Calculated properties

## AlAs3Ga2 (P3m1)
GFN1-xTB (tight binding) results
bulk modulus: 57 GPa

## ordered GaTe0.5Se0.5 (P-6m2)
PBE+D3(BJ) results
bulk modulus: 29 GPa

## CuFeLi2O4 (I-4m2)
PET-OMat-S (machine-learned potential) results
bulk modulus: 131 GPa

## hexagonal MoP
PET-OMat-S (machine-learned potential) results
bulk modulus: 209 GPa
observed: bulk modulus = 213 GPa (WC-type hexagonal, powder, 300 K, high-pressure synchrotron XRD)

## O4SnW (Cmmm)
PET-OMAD-S (machine-learned potential) results
bulk modulus: 188 GPa
observed: O4SnW (Pnna): bulk modulus = 73.6 GPa (synchrotron powder XRD in a diamond-anvil cell)

## AlGaPSb (P3m1)
GGA-PBEsol results
bulk modulus: 62 GPa

## HfN6Zr5 (Pmmm)
PET-OMat-S (machine-learned potential) results
bulk modulus: 239 GPa

## Cu2S (Cmcm)
SevenNet-l3i5 (machine-learned potential) results
bulk modulus: 41 GPa

## NbMo5IrPt (Pmm2)
PET-OMat-S (machine-learned potential) results
bulk modulus: 244 GPa

## Ge3O8Zr (Cmmm)
MACE-MPA-0 (machine-learned potential) results
bulk modulus: 184 GPa

## InGaSe3 (R32)
LDA results
bulk modulus: 73 GPa

## hcp Ti
GGA-PBEsol results
bulk modulus: 120 GPa
observed: bulk modulus = 107 GPa (hcp, polycrystal)

## Li3Zn (Fm-3m)
vdW-DF2 results
bulk modulus: 24 GPa

## SrAlSiH (P3m1)
GGA-PBEsol results
bulk modulus: 55 GPa

## ordered Hf0.5Zr0.5O2 (P-4m2)
MACE-MPA-0+D3(BJ) (machine-learned potential) results
bulk modulus: 188 GPa

## In3PSb2 (P3m1)
PET-MAD-S 1.6 (machine-learned potential) results
bulk modulus: 48 GPa

## AsSTe2Y2 (P-3m1)
SevenNet-0 (machine-learned potential) results
remark: doubtful: it relaxed to a cell whose proportions differ from the given one's by over 8%
bulk modulus: 75 GPa

## rutile O2Ti (P42/mnm)
LDA results
bulk modulus: 245 GPa
observed: bulk modulus = 206 GPa (rutile)

## bcc Fe (Im-3m)
PET-OMat-S (machine-learned potential) results
bulk modulus: 122 GPa
observed: bulk modulus = 170 GPa (293 K)

## Ag2NbO6Ta (R-3)
SevenNet-l3i5 (machine-learned potential) results
bulk modulus: 167 GPa

## wurtzite InSb (P63mc)
LDA results
bulk modulus: 47 GPa
observed: InSb (F-43m): bulk modulus = 46.7 GPa (298 K, from single-crystal elastic constants)

## Ti3Zn (Pm-3m)
GGA-PBEsol results
bulk modulus: 120 GPa

## V2HfCN2 (P3m1)
PET-OMAD-S (machine-learned potential) results
bulk modulus: 274 GPa

## Ca2LiO6Os (Fm-3m)
MACE-MPA-0 (machine-learned potential) results
bulk modulus: 97 GPa

## BN (P-6m2)
LDA results
bulk modulus: 155 GPa
observed: BN (zincblende, F-43m): bulk modulus = 387 GPa (X-ray diffraction under pressure)

## Sc4N3F3 (C2)
PET-MAD-S 1.6 (machine-learned potential) results
bulk modulus: 131 GPa

## B1 CHf
optB88-vdW results
bulk modulus: 241 GPa
observed: bulk modulus = 241 GPa (298 K)

## Al3GaMg2O8 (C2/m)
MACE-MPA-0 (machine-learned potential) results
bulk modulus: 190 GPa

## ordered Ge1.5Si0.5C (P3m1)
GFN1-xTB (tight binding) results
bulk modulus: 39 GPa

## Al2AsP (R3m)
GGA-PBEsol results
bulk modulus: 79 GPa

## PtSiTi (Pnma)
GGA-PBEsol results
bulk modulus: 206 GPa

## AlN6Sc5 (Cm)
PET-OMAD-S (machine-learned potential) results
bulk modulus: 166 GPa